Simulation summary

Q: What does PBEsol give for Rh2CoAl (P3m1)?
A: The net spin moment is 0.22 μB/atom.

Q: What does HSE06 give for the (100) surface of ScPdAuAg (I-4m2) (6.0 Å film)?
A: The work function is 4.05 eV.

Q: What does MS-B86bl give for the (11-20) face of rhombohedral Bi2Sb2Te3 (R-3m) (t_film = 10.9 Å)?
A: The work function is 4.31 eV.

Task: estimate the r2SCAN+rVV10 result for the (110) surface of YAg2Al (Fm-3m) (4.8 Å film).
Answer: density of states within about 0.2 eV of the Fermi energy 0.461 states/eV per atom

Task: estimate the HSE06 result for the (100) surface of InAl2As3 (Pmn21) (12.3 Å film).
Answer: computed VBM–CBM gap 1.74 eV

Task: estimate the WC result for the (010) face of monoclinic La6Co2N (C2/m) (t_film = 5.7 Å).
Answer: density of states within about 0.2 eV of the Fermi energy 1.063 states/eV per atom

Task: estimate the TASK result for a Mg dopant on a Bi site (site 1 of 2) in triclinic BiTaO4 (substituted fraction x = 1/4).
Answer: net spin magnetic moment per cell 1 μ_B and maximum local spin moment 0.224 μ_B

Task: estimate the r²SCAN result for β-Be3N2.
Answer: computed minimum direct band gap 5.446 eV
In experiments on Be3N2 (Ia-3), the band gap is 3.8 eV (film, ellipsometry).

Task: estimate the vdW-DF-C09 result for rhombohedral Sr3CaPt2Pd (R3m).
Answer: density of states within about 0.4 eV of the Fermi energy 0.315 states/eV per atom and mixing energy relative to Ca4Pt2Pd and Sr4Pt2Pd in the R-3m structure 17.75 meV per atom

Task: estimate the PBEsol result for orthorhombic La2CeIn2 (Immm) (remark: doubtful).
Answer: density of states within about 0.4 eV of the Fermi energy 2.619 states/eV per atom

Task: estimate the r²SCAN result for the (311) face of L12 TiIr3 (t_film = 6.9 Å).
Answer: density of states within about 0.2 eV of the Fermi energy 0.892 states/eV per atom

Q: What does PBEsol give for a neutral Sc-on-In antisite (site 1 of 2) in ScInGaN3 (C2) (36-atom cell)?
A: The computed largest energy gap near the Fermi level is 1.882 eV and the computed E_gap (HOMO-LUMO) is 1.882 eV.

Q: What does HISS+SOC give for the (110) face of monoclinic BaScTe3 (C2/m) (t_film = 11.0 Å) (remark: doubtful: it includes the strain energy of another functional's geometry)?
A: The E_surf is 0.22 J/m^2.

Task: estimate the WC result for tetragonal Nb5WSn2 (P-4m2).
Answer: density of states within about 0.4 eV of the Fermi energy 1.003 states/eV per atom

Q: What does PBEsol give for a (001) film of V4Pd5 (about 7 Å thick)?
A: The density of states within about 0.2 eV of the Fermi energy is 1.103 states/eV per atom.

Q: What does PET-MAD-S 1.6 (machine-learned potential) give for triclinic Hf4NbMoC2N4 (P1)?
A: The formation enthalpy is -1.33 eV atom⁻¹.

Q: What does r²SCAN give for a neutral vacant Ca site (next to 10 Ca and 2 Mg) in hexagonal Ca5Mg (P-62m) (in the magnesium-rich limit, using a cell of 36 atoms)?
A: The energy of formation is 1.03 eV.

Task: estimate the HSE06 result for Sc4SnSe2S (Imma).
Answer: computed VBM–CBM gap 0.00 eV

Q: What does PBEsol give for monoclinic Sc4RuPd2Zn (C2/m)?
A: The volume is 17.2 A^3/atom.

Q: What does LDA give for the (100) face of tetragonal AlBN2 (P-4m2) (t_film = 4.2 Å) (remark: doubtful: it includes the strain energy of another functional's geometry)?
A: The E_surf is 2.98 J/m^2.

Q: What does PBEsol+D3(BJ) give for monoclinic ordered Al0.5Ga3.5C3 (Pm) (remark: doubtful: it includes the strain energy of another functional's geometry)?
A: The mixing energy relative to Al4C3 and Ga4C3 in the R-3m structure is 5.784 meV per atom.

Task: estimate the PBEsol+DMFT result for the (110) surface of Ti2V2Mn (I4/mmm) (6.4 Å film).
Answer: largest screened d-shell local moment in the paramagnetic phase 1.889 μ_B, largest instantaneous d-electron local moment 2.680 μ_B and quasiparticle mass enhancement factor m*/mb 1.910

Task: estimate the PET-OMAD-S (machine-learned potential) result for a neutral H interstitial in PdTe (R-3m) (28-atom cell, Te-rich) (remark: doubtful: it includes the strain energy of another functional's geometry).
Answer: energy of formation 0.62 eV

Q: What does HSE06 give for trigonal Ga3N2P (P3m1) (remark: doubtful: it includes the strain energy of another functional's geometry)?
A: The formation enthalpy is -0.27 eV atom⁻¹.

Q: What does r²SCAN give for an Ag dopant on a Mg site in alpha-Mg2C3 (substituted fraction x = 1/16)?
A: The net spin magnetic moment per cell is 0.937 μ_B and the maximum local spin moment is 0.070 μ_B.

Q: What does r²SCAN give for a neutral La vacancy in LaSc2Zn (P4/mmm) (32-atom cell, from the pure elements)?
A: The energy of formation is 1.65 eV.

Task: estimate the PBEsol result for a Ni dopant on an Al site in tetragonal MnFe2Al (I4/mmm) (substituted fraction x = 1/8).
Answer: length of lattice vector a 3.950 Å, lattice parameter c 5.593 Å, average distance from the dopant site to its 8 nearest neighbors 2.398 Å and volumetric strain based on volume per atom -0.382 %

Q: What does r2SCAN+D3(BJ) give for an Ag dopant on a Mg site in hexagonal Mg2Cu3P (P6_3/mmc) (substituted fraction x = 1/12)?
A: The density of states within about 0.4 eV of the Fermi energy is 0.185 states/eV per atom.

Task: estimate the MS-B86bl result for the (110) face of tetragonal NbIr4Al5 (P4/mmm) (t_film = 8.4 Å).
Answer: density of states within about 0.2 eV of the Fermi energy 0.431 states/eV per atom

Q: What does HSE06+D3(BJ) give for Zr3Se4Te2 (C2/m)?
A: The computed minimum direct band gap is 0.640 eV.

Task: estimate the PBEsol result for monoclinic Ca2V2O7 (C2/m).
Answer: formation enthalpy -2.84 eV atom⁻¹
Experiment gives Ca2V2O7 (P-1) a formation enthalpy of -3083 kJ/mol, or -2.905 eV/atom (298 K, Kubaschewski's thermochemical tables).

Q: What does r2SCAN+SOC give for the (11-20) surface of Ba6IrPt (R-3) (7.6 Å film) (remark: doubtful: it includes the strain energy of another functional's geometry)?
A: The E_surf is 0.45 J/m^2.